DFT results

Within PBE, SrHgOTe (space group Cmcm) is found to have a calculated smallest direct gap of 0.157 eV.
SnSiO₃ (space group R3̄) was studied in PBE0@PBE, where its calculated smallest direct gap equals 4.640 eV.
Within HSE06@PBE, Bi₂Sb₂S₃Te₃ (space group Cm) is found to have a calculated smallest direct gap of 0.385 eV.
InP (uniaxially strained by -0.75% along [110]) was studied in GW (G0W0 from LDA), where its calculated smallest direct gap equals 1.217 eV. As measured, unstrained InP (cubic (-43m), F-43m) has a band gap of 1.35 eV.
WMoO6 (space group Imma) was studied in optB88-vdW (remark: doubtful: the gap is so narrow that the bands may be crossed or inverted), where its calculated smallest direct gap equals 0.074 eV.
Within PBEsol, BaSrHf₂O₆ (space group P4/mmm) (uniaxially strained by +0.8% along [100]) is found to have a calculated smallest direct gap of 3.809 eV.
InTeI (space group P21/c) was studied in PBE+D4, where its calculated smallest direct gap equals 1.041 eV.
Within LDA, InGa4ScN6 (space group Cm) is found to have a calculated smallest direct gap of 1.705 eV.
Within r2SCAN, 1T-HfS₂ (+3% biaxial (0001) strain at constant perpendicular cell length) is found to have a calculated smallest direct gap of 1.742 eV.
LuTaO₄ (space group P4̄m2) (in the ScTaO₄ lattice) was studied in SCAN, where its calculated smallest direct gap equals 3.093 eV.
GeSi₃O₈ (space group C2/m) was studied in GW (G0W0 from PBE), where its calculated smallest direct gap equals 6.591 eV.
W4S3Se4Te (space group Cm) (-0.8% uniaxial strain along [010]) was studied in LDA, where its calculated smallest direct gap equals 1.223 eV.
A free-standing 2D crystal of Sb₂Te₃ (ε_biax = -1% in plane) was studied in r2SCAN, where its calculated smallest direct gap equals 1.004 eV.
Within HSE06, AuSe2NbO7 (space group Cmcm) is found to have a calculated smallest direct gap of 1.927 eV.
Within PBE, ScIn₃O₆ (space group P3̄m1) is found to have a calculated smallest direct gap of 1.214 eV.
Within r2SCAN+D3(BJ), H2CdO2 (space group P-3m1) (+0.5% biaxial strain in the (0001) plane) is found to have a calculated smallest direct gap of 2.624 eV.
Within LDA, Pb₃ZrTi₂O₉ (space group Pmm2) is found to have a calculated smallest direct gap of 2.180 eV.
HfZr₃O₈ (space group Amm2) (biaxially strained by -3% in the (001) plane) was studied in LDA, where its calculated smallest direct gap equals 4.269 eV.
Within PBE+D3(BJ), GaS (space group R-3m) is found to have a calculated smallest direct gap of 1.433 eV. As measured, GaS (3-layer polytype, R-3m) has a band gap of 2.55 eV (film, room-temperature photoluminescence).
Within LAK, CaZn₃O₄ (space group P3m1) is found to have a calculated smallest direct gap of 1.676 eV.
Within r2SCAN+D3(BJ), PHF₂ (space group P2₁2₁2₁) (+2% biaxial (001) strain at constant perpendicular cell length) is found to have a calculated smallest direct gap of 3.603 eV.
Li2TaNbO6 (space group R3) (-0.75% biaxial strain in the (0001) plane) was studied in WC, where its calculated smallest direct gap equals 3.434 eV.
Within HSE06@PBE, GeSi5N8 (space group Pm) (+3% biaxial strain in the (001) plane, other dimensions held) is found to have a calculated smallest direct gap of 5.239 eV.
NbVO₅ (space group Cm) was studied in GW (G0W0 from PBE), where its calculated smallest direct gap equals 3.584 eV.
Within r2SCAN, MgZnO₂ (space group P4̄m2) (biaxially strained by -3% in the (001) plane) is found to have a calculated smallest direct gap of 2.506 eV. In experiments on MgZnO2 (alloy, P63mc), the band gap is 4.5 eV (film).
Within HSE06@PBE, Zn₃S₂Se (space group Cc) (-2.4% axial strain along [100] at fixed cross-section) is found to have a calculated smallest direct gap of 3.257 eV.
MgO (under 6 GPa) was studied in GW (G0W0 from PBE), where its calculated smallest direct gap equals 7.764 eV. When MgO (Fm-3m) at ambient pressure is measured, the band gap is 7.7 eV (approximate).
W₂S₃Se (space group Cm) (-1.5% axial strain along [010] at fixed cross-section) was studied in PBE, where its calculated smallest direct gap equals 1.443 eV.
HfTiS₄ (space group P4̄m2) (under 16 GPa) was studied in HSE06, where its calculated smallest direct gap equals 1.122 eV.
Within HSE06, CsLaCl₄ (space group R3̄m) (under 6 GPa) is found to have a calculated smallest direct gap of 6.141 eV.
Within PBE0@PBE, LiAsF₆ (space group R3̄) (uniaxially strained by -1% along [112̄0]) is found to have a calculated smallest direct gap of 8.380 eV.
In₅ScN₆ (space group Pmm2) (in the In₅AlN₆ lattice) was studied in B3LYP, where its calculated smallest direct gap equals 1.631 eV.